First-principles data

crystal, space group, system, functional, remark, result, observed
SnCd2SiAs4, "I-4, No. 82", Y incorporated on the Sn sublattice, "the study of a defect (r2SCAN+rVV10, against HSE06's band edges)", -, E_f(defect) at E_F = (E_V + E_C)/2 for the most favorable chemical potentials 1.98 eV; defect formation energy at mid-gap on the lowest-energy site under the most favorable growth conditions 1.98 eV, -
Sn2Sb2Se4S, P-3m1, -, HSE06+D3, -, calculated bandgap energy 0.18 eV, -
Y24La7BaO48, "P-1, No. 2", -, DFT-HSE06, -, ρ_calc 5.29 g/cm³; energy relative to the most stable decomposition products 53 meV/atom, -
SbBF8, "Cmcm, No. 63", -, G0W0 with spin-orbit coupling, -, calculated bandgap energy 10.08 eV, -
YNaS4, "P4/nbm, No. 125", -, r2SCAN+rVV10, -, average volume per atom 20.3 Å³/atom, -
Fe5AlSi4, P4/mmm, -, DFT-r2SCAN, -, formation energy from the elements -0.28 eV atom⁻¹, -
CuHfSi2, "P4/nmm, No. 129", -, DFT-r2SCAN, -, ρ_calc 8.22 g/cm³; energy relative to the most stable decomposition products 8 meV/atom; E_coh 5.37 eV atom⁻¹; density of states at the Fermi level 0.34 per eV per atom, -
Nb3B4, "Immm, No. 71", -, r2SCAN+rVV10, -, ρ_calc 7.33 g/cm³; energy relative to the most stable decomposition products -6 meV/atom; E_coh 7.36 eV atom⁻¹; density of states at the Fermi level 0.28 per eV per atom, "density = 7.28 g/cm³ (orthorhombic, theoretical density from lattice)"
AlZn2AgSe4, "I-42m, No. 121", -, r2SCAN+rVV10, -, magnetization M 0.00 μB/atom, -
ErAgTe2, P-421m, (110) surface, DFT-r2SCAN, -, r2SCAN-calculated energy of nondissociative adsorption of CH4 -0.18 eV, -
MoPrO4, "C2/c, No. 15", -, "r2SCAN+U (on a learned potential's structures, which DFT didn't relax again where its forces were small, with any size correction from that potential's own relaxations)", here with no correction for the supercell's size, migration barrier E_m for 3D O diffusion by the vacancy mechanism 0.93 eV, -
(211) MnLi2SiS4 surface, "I-4, No. 82", -, DFT-r2SCAN, -, surface energy γ 0.63 J/m2, -
Cd2MgSe3, "Imm2, No. 44", -, r2SCAN+rVV10, -, average volume per atom 27.6 Å³/atom, -
antiperovskite Ca3GeN, -, -, r2SCANh, -, calculated bandgap energy 0.00 eV, -
InAg2BS4, "I-4, No. 82", -, DFT-r2SCAN, -, magnetization M 0.00 μB/atom, -
SnSiTe3, P-31m, (10-13) surface, r2SCAN+rVV10, -, surface energy γ 0.28 J/m2, -
AlS, "R-3m, No. 166", -, r2SCAN+rVV10, -, formation energy from the elements -0.99 eV atom⁻¹, -
AuY3, "Pnma, No. 62", -, DFT-PBEsol, -, average volume per atom 27.4 Å³/atom, -
SbSiTe3, "P-31m, No. 162", -, HSE06+D3, -, magnetization M 0.00 μB/atom, -
Co21Zr2B6, "Fm-3m, No. 225", -, DFT-r2SCAN, -, formation energy from the elements -0.20 eV atom⁻¹, -
Mg3In2S6, R3, -, DFT-r2SCAN, -, bulk modulus K 37 GPa, -
Sb7PF40, "P-1, No. 2", -, rev-vdW-DF2, -, magnetization M 0.00 μB/atom, -
L12 Rh3Sc, -, -, DFT-r2SCAN, -, calculated bandgap energy 0.00 eV, -
Cu2MgSnSe4, I-42m, -, DFT-r2SCAN, -, ρ_calc 5.07 g/cm³; energy relative to the most stable decomposition products 21 meV/atom; E_coh 3.47 eV atom⁻¹, "density = 5.188 g/cm³ (tetragonal, directly measured density)"
L10 PtNi, "P4/mmm, No. 123", -, DFT-r2SCAN, -, largest atomic magnetic moment 0.98 Bohr magnetons; magnetic polarization J 0.57 T; magnitude of the spin polarisation P at the Fermi energy 62 %; energetic preference for ferromagnetism over the lowest-lying alternative ordering 34 meV per magnetic atom, "Ni0.5Pt0.5 (alloy, Fm-3m): ordered moment = 0.28 μB (for Ni, magnetic diffuse neutron scattering), saturation moment per atom = 0.22 μB (average moment per atom)"
(110) half-Heusler SnPtTi surface, -, against: CdTe, r2SCAN+rVV10, -, depth of the valence band maximum below the vacuum level in semilocal DFT 4.80 eV; electron affinity (semilocal DFT) 3.82 eV, -
TiScN2, "R-3m, No. 166", -, DFT-PBEsol, -, average volume per atom 10.1 Å³/atom, -
GaZnLa2C2, "Cm, No. 8", -, DFT-r2SCAN, -, bulk modulus K 73 GPa, -
SnGe3O8, "Immm, No. 71", Al incorporated on the Ge sublattice, "the study of a defect (r2SCAN, against HSE06's band edges, with one trapped carrier's self-interaction removed)", -, E_f(defect) at E_F = (E_V + E_C)/2 for the most favorable chemical potentials 0.67 eV, -
PdBi, P63/mmc, (10-11) surface, DFT-r2SCAN, -, WF 4.40 eV, -
CaNb4O8, Cm, -, DFT-r2SCAN, -, bulk modulus K 177 GPa, -
Sm2W3Si4, P21/c, -, DFT-r2SCAN, -, bulk modulus K 170 GPa, -